Crystal; Space group; System; Theory; Calculated minimum direct energy gap [eV]; lab value
GaAlSb2 (gallium aluminum antimonide); Pmm2; -; DD-r2SCANH; 1.415; -
ScYN2 (scandium yttrium nitride); Pmmm; -; HSE06; 1.009; -
SnZn4SSe4; R3m; -; GW (G₀W₀@PBE); 1.405; -
InSbSeTe2; C2/m; -; BEEF-vdW; 0.185; -
MgZnO2 (magnesium zinc oxide); P4/mmm; +3% uniaxial strain along [110]; BEEF-vdW; 2.466; MgZnO2 (alloy, P63mc): band gap 4.5 eV (film)
Ba2MgCdZn2Se6; C2/m; -0.8% biaxial strain in the (010) plane; DD-RSH-CAM; 3.247; -
Ga7PAs6; R3m; -; HISS; 1.893; -
Ga3AlPAs3; R3m; -2.4% biaxial strain in the (11-20) plane; DD-r2SCANH; 1.829; -
Na2RbPS4; I-42m; -; HSE06; 3.832; -
Rb2AuH5 (rubidium gold hydride); I4mm; -; HISS+SOC; 2.913; -
Cd3Nb2O8 (cadmium niobium oxide); C2/m; -; DD-RSH-CAM; 6.208; -
HgGaI; P3m1; -; HSE12; 2.030; -